cubic BaF2 (space group No. 225), using the SrF2 cell parameters by PBE (remark: doubtful) → lowest optical phonon frequency at Γ (imaginary shown as negative) 276.9 cm-1
Zr3Sn3N8 (space group P-6) by HSE06 → calculated band-gap energy 2.24 eV
In2TeP (space group Imma), at 4 GPa by LDA → calculated band-gap energy 0.00 eV
alpha-Ga2O3 (space group No. 167) by HSE06@PBE → calculated minimum direct energy gap 4.614 eV [experiment: smallest direct gap = 5.3 eV (α (corundum))]
trigonal CeLi2As2 (space group No. 164) by PBEsol (remark: doubtful: it includes the strain energy of another functional's geometry) → enthalpy of formation -0.94 eV/atom
wurtzite MgO (space group No. 186), under uniaxial strain of -2.4% in the [1-100] direction by GW (G₀W₀@LDA) → calculated band-gap energy 6.07 eV [experiment: unstrained MgO (magnesia, Fm-3m): band gap = 7.8 eV]
tetragonal Ni3Co3Fe2 (space group No. 115) by PBE → magnetic moment per atom 1.51 μB per atom
orthorhombic Nb2O5 (space group No. 59), (010) in-plane biaxial strain of +2.25%, no out-of-plane cell relaxation by r²SCAN → directionally averaged hole effective mass (harmonic mean) 2.201 m_e, E_strain 12.82 meV atom⁻¹, average in-plane stress (tensile positive) 6.454 GPa
cubic Ge3As4 (space group No. 220) by PBEsol (remark: without LO-TO splitting) → highest phonon wavenumber at q = 0 (without LO–TO splitting) 262 cm-1
orthorhombic AsInS2Te (space group No. 44) by r²SCAN+SOC (remark: doubtful: it includes the strain energy of another functional's geometry) → enthalpy of formation -0.17 eV/atom
hexagonal AlTi (space group No. 187) by r²SCAN → density of states within about 0.2 eV of the Fermi energy 1.080 states/eV per atom, mean magnitude of the group velocity on the Fermi surface 3.321 10⁵ m/s
tetragonal SnTi2Ca3O9 (space group No. 123) by optB88-vdW → average volume per atom 12.3 Å3/atom
Ni2Cu3 (space group C2/m), +2% biaxial strain in the (001) plane by PBEsol (remark: doubtful) → density of states within about 0.2 eV of the Fermi energy 0.772 states/eV per atom
trigonal SnSi3C2Ge2 (space group No. 156) by PBE → average volume per atom 16.1 Å3/atom
tetragonal VInHg2As4 (space group No. 82) by PET-OMAD-S (machine-learned potential) → elastic constant C44 13.51 GPa
rock-salt HgTe (space group Fm-3m) by WC → average volume per atom 27.2 Å3/atom [experiment: HgTe (F-43m): volume = 33.70 Å³/atom (diffraction)]
rock-salt PbSe (space group Fm-3m) by WC → νH 0.266, polycrystalline longitudinal sound velocity 3.373 km s⁻¹, transverse sound velocity vt of the polycrystalline aggregate 1.905 km s⁻¹, θD^el 206.8 K [experiment: Poisson's ratio = 0.29 (rock salt, ultrasonic sound velocity), longitudinal speed of sound = 3220 m/s, or 3.22 km/s (NaCl type), transverse speed of sound = 1750 m/s (300 K, ultrasonic pulse-echo), Debye temperature = 138 K (cubic, single crystal)]
rhombohedral AlIn3O6 (space group No. 146) by LDA → G_VRH 81.87 GPa, Young's modulus E in the Hill approximation 215.1 GPa, elastic constant C11 342.7 GPa, elastic constant C12 168.5 GPa, elastic constant C13 122.3 GPa
monoclinic SnHfO4 (space group No. 14), under uniaxial strain of +2% in the [001] direction by SevenNet-l3i5 (machine-learned potential) → average volume per atom 12.8 Å3/atom
tetragonal NbTiO4 (space group No. 115) by PBEsol → density of states within about 0.2 eV of the Fermi energy 0.702 states/eV per atom, spin polarization near EF 84.46 %, largest local magnetic moment (spin contribution) 0.354 Bohr magnetons
triclinic Si6C4SnGe (space group No. 1), biaxially strained by +1% in the (001) plane by r²SCAN → density of states within about 0.4 eV of the Fermi energy 0.197 states/eV per atom, average in-plane stress (tensile positive) 2.624 GPa
tetragonal Sn3PbBa2O9 (space group No. 123), at 2.5 GPa by mBJ → calculated minimum direct energy gap 3.477 eV
orthorhombic BiGaPt2 (space group No. 59) by PET-OMat-S (machine-learned potential) → lowest optical phonon frequency at Γ (imaginary shown as negative) 24.13 cm-1
orthorhombic MoTi (space group No. 65) by r²SCAN → density of states within about 0.2 eV of the Fermi energy 1.109 states/eV per atom, mean magnitude of the group velocity on the Fermi surface 4.650 10⁵ m/s